DFT results

Within PBE+U, Na4FeGaO5 (space group Cmcm) is found to have a magnetic moment of 0.00 μB/atom.
Within DFT-LDA, Fe2CoPt (space group Pmmm) is found to have a magnetic moment of 1.71 μB/atom.
Within r²SCAN, Na3TlCoO3 (space group Cc) is found to have a magnetic moment of 0.38 μB/atom.
Within r²SCAN, NiFe (space group R-3m) is found to have a magnetic moment of 1.72 μB/atom. In experiments on NiFe (alloy, Fm-3m), the saturation moment per atom is 1.64 μB (magnetic induction).
antiperovskite Gd3AlC (-0.5% biaxial strain in the (001) plane) was studied in GGA-PBE, where its magnetic moment equals 4.25 μB/atom.
Fe3Co8Pd (space group P2/m) (-1% biaxial strain in the (010) plane) was studied in GGA-PBEsol, where its magnetic moment equals 1.72 μB/atom.
K2CoC2O6 (space group Fdd2) was studied in r²SCAN, where its magnetic moment equals 0.27 μB/atom.
Ni (space group Fm-3m) (spins ferromagnetic) was studied in DFT-LDA, where its magnetic moment equals 0.60 μB/atom. Experimentally, Ni (Fm-3m) has a saturation moment per atom of 0.616 μB (near 0 K).
Mn2CoNiP2 (space group Pmn2_1) was studied in GGA-PBEsol, where its magnetic moment equals 0.85 μB/atom.
Within WC, MnS (space group P63/mmc) (-3.6% uniaxial strain along [0001]) is found to have a magnetic moment of 0.00 μB/atom.
Y4MnFe2B6 (space group R-3m) was studied in GGA-PBE, where its magnetic moment equals 0.00 μB/atom.
ZrFe6Si6 (space group Cmmm) was studied in r²SCAN, where its magnetic moment equals 0.00 μB/atom.
B20 MnSi (+1.6% uniaxial strain along [111]) was studied in DFT-LDA, where its magnetic moment equals 0.32 μB/atom. As measured, unstrained MnSi (B20, P213) has a saturation moment per atom of 0.2 μB (spontaneous moment per Mn; helimagnetic in zero field).
Within r²SCAN, RbBiV2O7 (space group Pmc21) is found to have a magnetic moment of 0.00 μB/atom.
wolframite-type NiWO4 (-1.5% biaxial strain in the (001) plane) was studied in mBJ, where its magnetic moment equals 0.33 μB/atom.
Mn2FePd3 (space group Pmmm) was studied in LAK (remark: not the ground state), where its magnetic moment equals 2.04 μB/atom.
Within GGA-PBEsol, La2CoZrO6 (space group P4/mmm) (remark: doubtful) is found to have a magnetic moment of 0.04 μB/atom.
Au2Ni2In (space group P3m1) was studied in GGA-PBEsol, where its magnetic moment equals 0.14 μB/atom.
Within GGA-PBEsol, Mn2Pt3Ni3 (space group P4mm) (+3% uniaxial strain along [100], other dimensions held) is found to have a magnetic moment of 1.17 μB/atom.
Within LAK, CrTiHfN3 (space group P3m1) is found to have a magnetic moment of 0.35 μB/atom.
NaDyS2 (space group R-3m) was studied in MS2, where its magnetic moment equals 1.25 μB/atom.
Within GGA-PBE, FeCo2Pt3Ni2 (space group P4mm) is found to have a magnetic moment of 1.06 μB/atom.
HfTi2NbO8 (space group Cmmm) was studied in GGA-PBEsol, where its magnetic moment equals 0.07 μB/atom.
Within PBE+rVV10L+U, corundum V2O3 (space group R-3c) (at 15 GPa) is found to have a magnetic moment of 0.80 μB/atom.
Within GGA-PBE, VZrS2Se2 (space group P-3m1) (-1.5% biaxial strain in the (0001) plane) is found to have a magnetic moment of 0.18 μB/atom.
Within LAK, CrNbVN3 (space group P-62m) is found to have a magnetic moment of 0.19 μB/atom.
Within DFT-LDA, a 2D sheet of HfZrVSe6 (+0.5% biaxial strain in its plane) is found to have a magnetic moment of 0.20 μB/atom.
Within AM05, Fe2Co3Pt3 (space group P-4m2) is found to have a magnetic moment of 1.49 μB/atom.
Within LDA (VWN)+U, MnGeS2 (space group C2/m) (-1% biaxial strain in the (001) plane) is found to have a magnetic moment of 0.00 μB/atom.
Bi2AlFeO6 (space group R3) was studied in GGA-PBEsol (remark: not the ground state), where its magnetic moment equals 0.50 μB/atom.
FeMnB (space group Fmmm) was studied in GGA-PBE, where its magnetic moment equals 0.98 μB/atom.
WFeZn2 (space group P4/mmm) was studied in r²SCAN, where its magnetic moment equals 0.71 μB/atom.